formula; symmetry; case; theory; mean atomic volume [Å³ per atom]; expt.
orthorhombic NiB2; Pmmn; -; DFT (PBEsol); 7.8; -
orthorhombic ordered Ag2ZnIn0.5Ga0.5; Cmmm; -; r2SCAN meta-GGA; 17.0; -
monoclinic AlGaTe3; Cc; (100) plane strained biaxially by -1%; DFT (PBEsol); 30.5; -
trigonal Sc2O2Se; P-3m1; ε_[0001] = -1%, uniaxial; MS-PBEl; 14.7; -
tetragonal VMnGa; I4mm; ε_[001] = -1.5%, uniaxial; LAK; 13.0; -
monoclinic ordered LiGaSe0.5S1.5; C2; -; SevenNet-0 (machine-learned potential); 21.4; -
rhombohedral ordered GeS0.4Se0.6; R-3m; -; HISS; 21.1; -
rhombohedral Mg6ZnO7; R-3m; under 4 GPa; PET-OMat-S (machine-learned potential); 9.5; -
yavapaiite-type BaGeP2O8; C2/m; -; DFT (PBEsol); 13.0; volume 12.95 Å³/atom (293 K, diffraction)
rhombohedral FrRuF6; R-3; -; HSE12; 20.2; -
rhombohedral Ba3Lu4O9; R32; -; HSE06 hybrid DFT; 16.3; Ba3Lu4O9 (R3): volume 16.24 Å³/atom (diffraction)
tetragonal CaPtSiGe2; I4mm; -; SCAN; 18.7; -